Simulation summary

Crystal & Space group & System & Method & Remark & Result & experiment \\
\hline
rhombohedral Ti$_2$Si$_3$C$_5$ & R3m & (0001) biaxial strain, ε = -1.5% & PBE & - & hole effective mass (harmonic mean over directions) 0.756 mₑ; E$_{strained}$ − E$_{unstrained}$ 7.141 meV per atom; average in-plane normal stress (+ tensile, − compressive) -6.692 GPa & - \\
trigonal Nb$_2$Mo$_2$S$_5$Se$_3$ & P3m1 & - & PBE+D3(BJ) & - & cell volume per atom 18.9 A^3/atom & - \\
Co3Pd & R-3m & -2% biaxial strain in the (0001) plane & PET-OMat-S (machine-learned potential) & - & cell volume per atom 11.8 A^3/atom & - \\
cubic magnesium cadmium oxide (Mg$_3$CdO$_4$) & Pm$\bar{3}$m & at 3 GPa & CHGNet 0.3.0 (machine-learned potential) & - & cell volume per atom 10.7 A^3/atom & - \\
orthorhombic vanadium zirconium tantalum silicide (VZr$_2$TaSi$_4$) & Pmmm & - & PET-OMAD-S (machine-learned potential) & - & min. optical phonon freq. at Γ (imag. as negative) -88.99 1/cm & - \\
L12 NiPt$_3$ & Pm$\bar{3}$m & - & PBEsol & not the ground state & DOS near E$_F$ (about ±0.2 eV) 1.590 states/eV per atom; average Fermi velocity 2.971 10⁵ m/s; spin polarisation of the electronic states near the Fermi level -43.81 %; maximum atom-resolved spin moment 0.751 μ_B & - \\
K2ClBr & R-3m & +0.5% biaxial strain in the (0001) plane & r²SCAN & - & length of lattice vector a 4.580 Å; cell length c 22.23 Å; crystal density 2.388 g/cm3; average nearest-neighbor distance ⟨d$_{NN}$⟩ 3.204 Å; smallest first-neighbour distance of potassium 3.178 Å; maximum first-shell K–neighbour separation r$_{max}$ 3.281 Å & - \\
trigonal Zr$_2$CN & P$\bar{3}$m1 & - & LAK & - & DOS near E$_F$ (about ±0.4 eV) 0.218 states/eV per atom & - \\
SnAl2 & Immm & -0.8% biaxial strain in the (010) plane & PBE & - & cell volume per atom 20.6 A^3/atom & - \\
InGaSe2 & - & sheet, +0.75% biaxial strain in its plane & PBE0@PBE & doubtful & ionization energy 6.74 eV & - \\
orthorhombic Mo$_2$S$_3$Te & Imm2 & - & PBE+D3(BJ) & - & electron effective mass m* 0.63 mₑ & - \\
orthorhombic TiNbRu$_4$IrAl$_3$ & Amm2 & -2.25% (100) biaxial strain, out-of-plane dimension fixed & r²SCAN & doubtful & DOS near E$_F$ (about ±0.2 eV) 0.345 states/eV per atom & - \\
orthorhombic tungsten molybdenum silicide (W$_2$MoSi$_6$) & C222 & +2.4% (100) biaxial strain, out-of-plane dimension fixed & PET-OMat-S (machine-learned potential) & - & min. optical phonon freq. at Γ (imag. as negative) 126.4 1/cm & - \\
orthorhombic zirconium titanium oxide (ZrTi$_2$O) & Cmmm & +5.4% shear deformation between [001] and [100] & PET-OMAD-S (machine-learned potential) & - & E$_{strained}$ − E$_{unstrained}$ 5.121 meV per atom; shear stress component 2.106 GPa & - \\
rhombohedral intermetallic Ni$_3$Fe & R$\bar{3}$m & at 3 GPa & PBEsol & - & magnetic moment 1.05 μB/atom & Ni3Fe (Cu3Au type, Pm-3m) at ambient pressure: saturation moment per atom 1.2 μB (ordered, approximate) \\
GeP & - & sheet, +1.2% biaxial strain in its plane & PW91 & - & ionization energy 5.65 eV & - \\
CaPd2As2 & I4/mmm & -1.5% biaxial strain in the (001) plane & r²SCAN & - & cell volume per atom 18.7 A^3/atom & - \\
orthorhombic AlB$_3$As$_4$ & Imm2 & - & HSE06@PBE & - & calculated minimum direct band gap 1.326 eV & - \\
orthorhombic lead titanium tin oxide (Pb$_2$TiSnO$_6$) & Pmm2 & +2% (100) biaxial strain, out-of-plane dimension fixed & PBEsol & doubtful & hole effective mass (harmonic mean over directions) 0.637 mₑ & - \\
tetragonal strontium calcium titanium oxide (Sr$_2$CaTi$_3$O$_9$) & P4/mmm & - & PBEsol & - & cell volume per atom 11.6 A^3/atom & - \\
orthorhombic titanium tantalum silicide (TiTaSi$_2$) & Pmm2 & - & LDA & - & cell volume per atom 14.8 A^3/atom & - \\
orthorhombic molybdenum iron nickel phosphide (MoFeNi$_2$P$_2$) & Amm2 & (001) biaxial strain, ε = +2% & PBEsol & - & maximum first-shell Fe–neighbour separation r$_{max}$ 2.746 Å; relative change in the (001) interplanar spacing -1.813 % & - \\
rhombohedral sodium bismuth disulfide & R$\bar{3}$m & (0001) biaxial strain, ε = -1.5% & PBE+D3(BJ) & - & E$_{strained}$ − E$_{unstrained}$ 3.363 meV per atom; average in-plane normal stress (+ tensile, − compressive) -1.519 GPa & - \\
α-trisilicon tetranitride & - & (0001) biaxial strain, ε = -2.4% & PBE & - & cell volume per atom 10.3 A^3/atom & unstrained Si3N4 (P31c): volume 10.49 Å³/atom (diffraction) \\
hexagonal hafnium tungsten nitride (HfWN$_2$) & P$\bar{6}$ & (0001) biaxial strain, ε = +0.75% & r²SCAN & - & relative change in the (0001) interplanar spacing -0.352 % & - \\
tetragonal Sb$_2$Sc$_5$N$_7$ & I$\bar{4}$m2 & - & PBEsol & - & DOS near E$_F$ (about ±0.4 eV) 0.278 states/eV per atom & - \\
monoclinic BiSc$_3$SeTe$_5$ & Cm & - & PBE+D3(BJ) & - & mean first-shell distance ⟨R⟩ for the Sc site 2.819 Å & - \\
RuPtGeSi & P21 & - & PET-OMat-S (machine-learned potential) & - & cell volume per atom 15.4 A^3/atom & - \\
Sb2Te3 & - & sheet, +1% uniaxial strain in its plane, at right angles to a shortest lattice vector & PET-OMAD-S (machine-learned potential) & - & E$_{strained}$ − E$_{unstrained}$ 0.164 meV per atom; uniaxial stress (tension positive) 0.121 N/m & - \\
Sc3GaO6 & R3 & - & PBEsol & - & electron effective mass m* 1.64 mₑ & - \\
monoclinic SnGeO$_4$ & P2$_1$/c & - & PBE & doubtful & mean high-frequency relative permittivity 4.807; polarization-averaged long-wavelength refractive index 2.192 & - \\
monoclinic cesium thallium cobalt fluoride (Cs$_2$TlCoF$_6$) & C2/m & - & r²SCAN & - & magnetic moment 0.40 μB/atom & - \\